{"compound": "Al1 N2 Y1", "space_group": "P3m1", "method": "PBEsol", "Debye temperature from elastic constants [K]": 439.3}
{"compound": "Ba1 Ca1 Hf2 O6", "space_group": "Pmm2", "system": "under 4 GPa pressure", "method": "PBEsol", "cell volume per atom [Å3/atom]": 13.8}
{"compound": "Si2 Sn1", "space_group": "P6/mmm", "system": "under 3 GPa pressure", "method": "r2SCAN", "theoretical bandgap energy [eV]": 0.00}
{"compound": "Cd2 Cl3 P3 Ti2", "space_group": "C2/m", "system": "under 6 GPa pressure", "method": "PBE+D3(BJ)", "longest P–X distance (X = first-shell neighbor) [angstrom]": 2.622, "volume change [%]": -10.99}
{"compound": "Ba2TiTaO6", "space_group": "P4/mmm", "system": "at 12 GPa", "method": "PBEsol", "cell volume per atom [Å3/atom]": 12.4}
{"compound": "Ge1 Sn1", "space_group": "P6₃/mmc", "method": "PET-OMAD-S (machine-learned potential)", "energy relative to the Cm phase [meV/atom]": 70.66}
{"compound": "S7 Se1 Sn2 Ti2", "space_group": "P3m1", "system": "[1-100] axis strained uniaxially by +1.6%", "method": "PBE+D3(BJ)", "remark": "doubtful: the cells may differ in a second way, such as a distortion that only some of them made, so their differences needn't come from the stated change", "strain energy per atom [meV/atom]": 1.606, "uniaxial stress (tension positive) [GPa]": 1.754}
{"compound": "SRO214 (Sr₂RuO₄)", "space_group": "Fmmm", "method": "r2SCAN", "enthalpy of formation [eV/atom]": -2.37}
{"compound": "WCoSi", "space_group": "Amm2", "method": "SevenNet-l3i5 (machine-learned potential)", "cell volume per atom [Å3/atom]": 12.4}
{"compound": "Sr2HfMnO6", "space_group": "P4/mmm", "system": "-1.2% biaxial strain in the (001) plane", "method": "RPBE", "remark": "not the ground state; doubtful", "density of electronic states g(E) within roughly 0.2 eV on either side of the Fermi level [states/eV per atom]": 0.117, "spin polarization near E_F [%]": 74.02}
{"compound": "AlTaO4", "space_group": "I41/amd", "method": "PBEsol", "bulk modulus K [GPa]": 257}
{"compound": "Nb1 Pt1 Te4", "space_group": "P2/m", "method": "PBE+D3(BJ)", "lowest zone-centre optic mode frequency (negative when imaginary) [cm⁻¹]": -72.51}
{"compound": "In2 S1 Se1", "space_group": "P-3m1", "system": "under biaxial strain of +1% in the (0001) plane", "method": "GLLB-SC", "CBM effective mass [m₀]": 0.13}
{"compound": "O6 Pb1 Sr1 Ti2", "space_group": "Imm2", "method": "PBE+U", "remark": "doubtful", "directional harmonic mean hole mass ⟨1/m_h*⟩⁻¹ [m₀]": 1.403}
{"compound": "ScTlSe2", "space_group": "R-3m", "method": "PBEsol", "cell volume per atom [Å3/atom]": 25.0}
{"compound": "Ag2 Cu1 Sn1", "space_group": "Pm", "system": "[010] axis strained uniaxially by +3.6%", "method": "PBE", "remark": "doubtful", "strain energy per atom [meV/atom]": 3.533}
{"compound": "nickel (Ni)", "space_group": "I4/mmm", "method": "PET-OMat-S (machine-learned potential)", "Hill shear modulus [GPa]": 93.34, "E_Hill [GPa]": 243.4, "Poisson's ratio (Hill)": 0.304, "polycrystalline P-wave velocity [km/s]": 6.051, "transverse wave speed c_T in a polycrystalline solid [km/s]": 3.211, "Debye temperature from elastic constants [K]": 483.8, "experiment": "Ni (Fm-3m): shear modulus 85.8 GPa, Poisson's ratio 0.3 (annealed), longitudinal speed of sound 5.63 km/s (293 K, isotropic solid), transverse speed of sound 2.988 km/s (polycrystal, ultrasonic), Debye temperature 390 K (295 K); Ni (fcc, Fm-3m): Young's modulus 200 GPa"}
{"compound": "C1 In2 S1 V1", "space_group": "P-6m2", "method": "PET-OMat-S (machine-learned potential)", "bulk modulus K [GPa]": 75}
{"compound": "Y3BiO4Se2", "space_group": "Amm2", "system": "-0.5% biaxial strain in the (010) plane", "method": "r2SCAN+rVV10", "CBM effective mass [m₀]": 0.90}
{"compound": "Fe₂AlB₂ MAB phase", "system": "under biaxial strain of -0.8% in the (001) plane", "method": "MACE-MPA-0 (machine-learned potential)", "strain energy per atom [meV/atom]": 1.531, "average in-plane stress (tensile positive) [GPa]": -3.624}
{"compound": "Nb3 S8 Ta1", "space_group": "P2/m", "method": "LDA", "enthalpy of formation [eV/atom]": -1.19}
{"compound": "GST-124 (GeSb₂Te₄)", "system": "nanosheet", "method": "MACE-MPA-0 (machine-learned potential)", "lowest zone-centre optic mode frequency (negative when imaginary) [cm⁻¹]": 34.20}
{"compound": "NaFeSn2O6", "space_group": "C2/c", "method": "r2SCAN", "remark": "not the ground state", "largest on-site spin moment [μ_B]": 4.122}
{"compound": "Ge1 O8 Si2 Sn1", "space_group": "Pm", "method": "PBEsol", "remark": "doubtful: it includes the strain energy of another functional's geometry", "enthalpy of formation [eV/atom]": -2.20}